DFT results

Within r2SCAN+D4, neutral P<sub>As</sub> in InAl<sub>3</sub>P<sub>3</sub>As (space group Pmm2) (64-atom cell) is found to have a theoretical widest gap near the Fermi level of 1.722 eV and a theoretical gap between filled and empty levels of 1.722 eV.

ordered Ba<sub>0.25</sub>Ca<sub>0.75</sub>Se (space group P6<sub>3</sub>/mmc) was studied in B3PW91, where its theoretical widest gap near the Fermi level equals 3.144 eV and its theoretical gap between filled and empty levels equals 3.144 eV.

MgPb<sub>3</sub>S<sub>2</sub>Se<sub>2</sub> (space group Pmm2) was studied in hybrid DFT (HSE06), where its theoretical widest gap near the Fermi level equals 0.657 eV and its theoretical gap between filled and empty levels equals 0.657 eV.

Neutral V<sub>Cs</sub> in Cs<sub>2</sub>NbSBr<sub>5</sub> (space group I4mm) (36-atom cell) was studied in r2SCAN+D3(BJ)-ATM, where its theoretical widest gap near the Fermi level equals 1.663 eV and its theoretical gap between filled and empty levels equals 0.000 eV.

Neutral V<sub>Cd</sub> (site 4 of 5) in ordered CdSe<sub>0.375</sub>Te<sub>0.625</sub> (space group Cm) (32-atom cell) was studied in hybrid DFT (HSE06) (remark: doubtful: a hybrid seldom loses a moment, so this one has probably kept a false state from its start), where its theoretical widest gap near the Fermi level equals 1.333 eV, its theoretical gap between filled and empty levels equals 0.000 eV, its net spin moment of the cell equals 0.000 μB and its largest spin moment on one atom equals 0.000 μB.

Within hybrid DFT (HSE06), N<sub>O</sub> (site 3 of 9) in K<sub>3</sub>TaNb<sub>2</sub>O<sub>9</sub> (space group Pm) (1 in 18) is found to have a theoretical widest gap near the Fermi level of 1.274 eV, a theoretical gap between filled and empty levels of 1.274 eV, a net spin moment of the cell of 1 μB and a largest spin moment on one atom of 0.691 μB.

Within SCAN+rVV10, Cd<sub>Li</sub> in LiLa<sub>2</sub>FeO<sub>6</sub> (space group R-3) (1 in 4) (remark: not the ground state) is found to have a theoretical widest gap near the Fermi level of 0.968 eV and a theoretical gap between filled and empty levels of 0.000 eV.

Cd substituting for Na (site 2 of 2) in Na2LiScCl6 (space group R3) (1 in 6) was studied in hybrid DFT (HSE06), where its theoretical widest gap near the Fermi level equals 3.601 eV, its theoretical gap between filled and empty levels equals 1.041 eV, its net spin moment of the cell equals 1 μB and its largest spin moment on one atom equals 0.445 μB.

Al<sub>7</sub>P<sub>4</sub>As<sub>3</sub> (space group P1) was studied in GW (G0W0@r2SCAN), where its theoretical widest gap near the Fermi level equals 2.268 eV and its theoretical gap between filled and empty levels equals 2.268 eV.

Experiment gives undoped Si3N4 (P31c) an optical gap of 5.6 eV (powder, diffuse reflectance edge). Within B3PW91, Pd<sub>Si</sub> (site 1 of 2) in alpha-silicon nitride (1 in 12) is found to have a theoretical widest gap near the Fermi level of 2.403 eV and a theoretical gap between filled and empty levels of 1.700 eV.

Within DFT (r2SCAN), Zn substituting for N in AgBC4N4 (space group P-43m) (1 in 16) is found to have a theoretical widest gap near the Fermi level of 1.089 eV.

Within hybrid DFT (HSE06), RbYIn<sub>2</sub>I<sub>6</sub> (space group R3) is found to have a theoretical widest gap near the Fermi level of 3.172 eV and a theoretical gap between filled and empty levels of 3.172 eV.

Within HSE06+D3(BJ), a neutral Se vacancy (site 8 of 8) in Zr2SnPtSe8 (space group P3m1) (36-atom cell) is found to have a theoretical widest gap near the Fermi level of 0.233 eV and a theoretical gap between filled and empty levels of 0.000 eV.

Within DFT (PBEsol), Rb<sub>2</sub>CaThSe<sub>4</sub> (space group P2/m) is found to have a theoretical widest gap near the Fermi level of 1.945 eV and a theoretical gap between filled and empty levels of 1.945 eV.

H<sub>O</sub> (2-fold site) in Rb<sub>3</sub>NaW<sub>2</sub>O<sub>8</sub> (space group P-3m1) (1 in 16) was studied in DFT (r2SCAN), where its theoretical widest gap near the Fermi level equals 3.256 eV and its theoretical gap between filled and empty levels equals 1.361 eV.

When P (bulk phosphorene (black phosphorus)) is measured, the band gap is 0.3 eV (298 K, bulk). phosphorus (space group Amm2) was studied in DFT-LDA, where its theoretical widest gap near the Fermi level equals 0.663 eV and its theoretical gap between filled and empty levels equals 0.663 eV.

macedonite (lead titanium oxide) was studied in hybrid DFT (HSE06), where its theoretical widest gap near the Fermi level equals 2.982 eV and its theoretical gap between filled and empty levels equals 2.982 eV.

tetragonal silicon disulfide (space group I-42d) was studied in DFT (PBEsol), where its theoretical widest gap near the Fermi level equals 2.910 eV and its theoretical gap between filled and empty levels equals 2.910 eV.

In experiments on In0.4Ga0.6P (alloy, F-43m), the optical gap is 1.85 eV (approximate, 3.5-4 nm film made by ion implantation on GaP(111), optical absorption). ordered In<sub>0.4</sub>Ga<sub>0.6</sub>P (space group I-4m2) was studied in DD-r2SCANH, where its theoretical widest gap near the Fermi level equals 2.031 eV and its theoretical gap between filled and empty levels equals 2.031 eV.

Sc2HfSiO7 (space group Cm) was studied in DD-RSH-CAM, where its theoretical widest gap near the Fermi level equals 8.218 eV and its theoretical gap between filled and empty levels equals 8.218 eV.

Within hybrid DFT (HSE06), Ge<sub>In</sub> in NaAgIn<sub>2</sub>Te<sub>4</sub> (space group I-42m) (1 in 8) is found to have a theoretical widest gap near the Fermi level of 0.389 eV and a theoretical gap between filled and empty levels of 0.000 eV.

Neutral V<sub>Cu</sub> in LuScCu<sub>2</sub>O<sub>2</sub>Se<sub>2</sub> (space group P4mm) (32-atom cell) was studied in hybrid DFT (HSE06) (remark: doubtful: the run may have ended in a false, metastable or unconverged electronic or spin state), where its theoretical widest gap near the Fermi level equals 2.188 eV and its theoretical gap between filled and empty levels equals 0.000 eV.

Within DD-r2SCANH, As<sub>N</sub> (site 2 of 2) in beta-germanium(IV) nitride (1 in 24) (remark: doubtful) is found to have a theoretical widest gap near the Fermi level of 2.399 eV.

Within r2SCAN+rVV10, In<sub>2</sub>Ga<sub>2</sub>SnO<sub>8</sub> (space group P-1) is found to have a theoretical widest gap near the Fermi level of 2.230 eV and a theoretical gap between filled and empty levels of 2.230 eV.

A neutral O interstitial in Y3ScIn4N8 (space group Cm) (32-atom cell) was studied in hybrid DFT (HSE06), where its theoretical widest gap near the Fermi level equals 2.246 eV and its theoretical gap between filled and empty levels equals 2.246 eV.

Within HISS, As<sub>Bi</sub> (site 2 of 3) in BaSrMg<sub>2</sub>Bi<sub>4</sub> (space group I4mm) (1 in 20) (remark: doubtful: the k-points may have missed a band edge, or a crossing of bands) is found to have a theoretical widest gap near the Fermi level of 0.219 eV and a theoretical gap between filled and empty levels of 0.219 eV.

Neutral O<sub>i</sub> in In<sub>5</sub>AlP<sub>5</sub>As (space group Cm) (36-atom cell) was studied in HISS+SOC, where its theoretical widest gap near the Fermi level equals 1.923 eV and its theoretical gap between filled and empty levels equals 1.923 eV.

Within LAK, neutral Sb<sub>Te</sub> (next to 2 Bi and 4 Sb) in BiSb<sub>5</sub>Se<sub>6</sub>Te<sub>3</sub> (space group P1) (30-atom cell) is found to have a theoretical widest gap near the Fermi level of 0.632 eV and a theoretical gap between filled and empty levels of 0.000 eV.

Within DFT-LDA, S<sub>O</sub> (site 4 of 6) in P<sub>2</sub>WO<sub>8</sub> (space group P-1) (1 in 32) is found to have a theoretical widest gap near the Fermi level of 1.671 eV and a theoretical gap between filled and empty levels of 1.671 eV.

Measurements on MgO2 (Pa-3) find an optical gap of 4.41 eV (nanostructure, UV-Vis absorption). Within DD-RSH-CAM, Pb<sub>Mg</sub> in pyrite-type magnesium peroxide (1 in 16) is found to have a theoretical widest gap near the Fermi level of 6.646 eV and a theoretical gap between filled and empty levels of 6.646 eV.

In<sub>Tl</sub> in LuTlS<sub>2</sub> (space group R-3m) (1 in 7) was studied in DD-RSH-CAM, where its theoretical widest gap near the Fermi level equals 1.867 eV and its theoretical gap between filled and empty levels equals 1.867 eV.

Within hybrid DFT (HSE06), KLa<sub>2</sub>TaO<sub>6</sub> (space group C2/m) is found to have a theoretical widest gap near the Fermi level of 5.335 eV and a theoretical gap between filled and empty levels of 5.335 eV.